Simulation summary

DFT (r2SCAN) predicts that Ba2TiSnO6 in Fm-3m has a cell volume per atom of 13.4 Å³/atom. EAM (force field) predicts that TiW5AlCu in Pmm2 has a cell volume per atom of 16.4 Å³/atom. DFT (r2SCAN) predicts that Rb2KAs in P63/mmc has a cell volume per atom of 40.7 Å³/atom. hybrid DFT (HSE06) gives ordered AgAl0.25Ga0.75S2 in C2 a cell volume per atom of 21.6 Å³/atom. DFT-PBEsol gives Rb4Cd4O2SeS3 in P1 a cell volume per atom of 25.2 Å³/atom. DFT-PBEsol predicts that rock-salt lead monotelluride in Fm-3m has a cell volume per atom of 33.4 Å³/atom. In experiments on PbTe (Fm-3m), the volume is 33.36 Å³/atom (120 K, diffraction). DFT-PBEsol gives ordered Cu2GeSTe0.5Se1.5 in P1 a cell volume per atom of 21.0 Å³/atom. DFT (LDA) predicts that Al2S2Se in I41md has a cell volume per atom of 23.2 Å³/atom. DFT (r2SCAN) gives PtAu3In2 in C2/m a cell volume per atom of 19.3 Å³/atom. DFT-PBEsol gives Ca2MgIn6 in P-3m1 a cell volume per atom of 25.8 Å³/atom. hybrid DFT (HSE06) gives ordered CaZn0.5Cd0.5As0.5P0.5 in Pm a cell volume per atom of 23.8 Å³/atom. DFT-PBEsol predicts that In10Sn4Bi in I4/m has a cell volume per atom of 30.1 Å³/atom.